Simulation summary

| Crystal | Symmetry | Case | expt. | Theory | Remark | Result |
|---|---|---|---|---|---|---|
| Al2Sr3P4 | C2/c, #15 | - | - | r²SCAN+rVV10 | - | mass density 3.30 g cm⁻³; energy relative to competing phases -50 meV per atom; crystal binding energy relative to isolated atoms 4.25 eV atom⁻¹ |
| malayaite (SnCaSiO5) | - | (100)-oriented surface | - | r²SCAN | - | specific surface energy 0.84 J/m² |
| thallium(III) phosphate (TlPO4) | Cmcm, #63 | - | - | r²SCAN | - | bulk modulus 75 GPa |
| InIBr | C2, #5 | - | - | evGW0 from r²SCAN | - | lowest direct quasiparticle bandgap at the evGW₀ level 4.39 eV |
| AlPa3 | I4/mmm, #139 | - | - | r²SCAN | - | net magnetic moment μ 0.00 μ_B/atom |
| Ti8NiPb7O24 | Pm, #6 | - | - | B3LYP | the magnetic order is undecided | net magnetic moment μ 0.05 μ_B/atom |
| Ti2BaNa4Si10B2O30(100) | P-1, #2 | - | - | r²SCAN | perhaps lowered by a distortion | specific surface energy 1.12 J/m² |
| MgFeC2O6 | R-3, #148 | - | MgFeC2O6 (pistomesite, R-3c): density 3.5 g/cm³ | r²SCAN+U | - | mass density 3.49 g cm⁻³; energy relative to competing phases -1 meV per atom |
| CoAu2O5 | C2 | - | - | r²SCAN | - | maximum on-site magnetic moment 0.70 Bohr magnetons; Js 0.06 T; energy gain of the FM state over the most stable alternative spin configuration 35.8 meV per magnetic atom |
| naquite (iron monosilicide) | - | (210)-oriented surface | - | r²SCAN | - | electron work function 4.72 eV |
| ZnIn2GeN4 | I-42m | interstitial Al | - | r²SCAN | - | change in total magnetization of the cell upon insertion of one Al atom 0.94 Bohr magnetons |
| TaNd3O4Cl6(10-10) | P6_3/m, #176 | - | - | r²SCAN+rVV10 | 4f levels left out | semilocal electron affinity χ = E_vac − EC 4.56 eV; semilocal ionization energy 8.73 eV |
| Zr3HfN4 | Cmmm, #65 | - | - | r²SCAN | - | average volume per atom 11.9 A^3/atom |
| ZnNi3Ca3 | Cmcm, #63 | - | - | r²SCAN+rVV10 | - | bulk modulus 62 GPa |
| Sn7Be8SiAs12P4(011) | P1, #1 | - | - | r²SCAN | may be polar | specific surface energy 0.95 J/m² |
| ZnK2GeTe4 | I-42m, #121 | - | - | r²SCAN+rVV10 | - | net magnetic moment μ 0.00 μ_B/atom |
| Bi4As2Se3 | P-3m1 | interstitial H | - | r²SCAN+rVV10, against HSE06's band edges | - | ΔE_form(H_i, q = +1) at the VBM 0.77 eV |
| InNaS2 | I-42d, #122 | - | InNaS2 (R-3m): band gap 2.3 eV | evGW0 | - | calculated VBM–CBM gap 3.86 eV |
| ZrHf3N2 | Pm, #6 | - | - | r²SCAN | - | bulk modulus 194 GPa |
| Pt2Au | P-3m1 | (01-11) surface | - | RPBE | - | electron work function 5.38 eV |
| NbSe5(10-1) | C2/m, #12 | - | - | rev-vdW-DF2 | - | specific surface energy 0.35 J/m² |
| 2H-CoCuO2(11-20) | - | no spin | - | r²SCAN+U+rVV10 | - | specific surface energy 2.07 J/m² |
| Nb3Sc2Si3(010) | Amm2, #38 | - | - | r²SCAN+rVV10 | - | specific surface energy 2.22 J/m² |
| ZnCd2MgTe4(103) | I-4, #82 | - | - | r²SCAN+rVV10 | - | specific surface energy 0.55 J/m² |
| HfCuGe2 | P4/nmm | - | band gap 0 eV (a metal, no gap) | r²SCAN | - | calculated VBM–CBM gap 0.00 eV |
| MoIrSi | Pnma | (210) surface | - | the study of adsorption in HSE06+D4 (starting from r²SCAN's structures) | - | E_ads of CO (HSE06+D4) -2.31 eV |
| AlZnRb2F7 | Imma, #74 | - | - | HSE | - | calculated VBM–CBM gap 7.60 eV |
| AlY3N2 | P6_3/mmc, #194 | - | - | r²SCAN | - | ΔEf -1.36 eV atom⁻¹ |
| Nb2SrBaO6 | Fm-3m, #225 | - | - | r²SCAN | - | ΔEf -3.10 eV atom⁻¹ |
| Dy2SeS | R3m, #160 | - | - | r²SCAN+rVV10 | - | rigidity modulus 58 GPa; elastic modulus 144 GPa |
| V3GaN | Cmcm | (130) surface | - | r²SCAN | on (130), next to V | r2SCAN activation energy for dissociation of adsorbed H2 0.08 eV; transition-state energy ETS for dissociative adsorption of H2 (r²SCAN) -0.42 eV |
| Zn2SiO4-III | Pnma | P on Si's site | - | a hydrogen-like model (on r²SCAN's band mass) | a hydrogen-like estimate | donor level below the CBM (HSE06) 0.12 eV; HSE06 trap depth of the deepest defect level, relative to the nearest band edge 0.12 eV |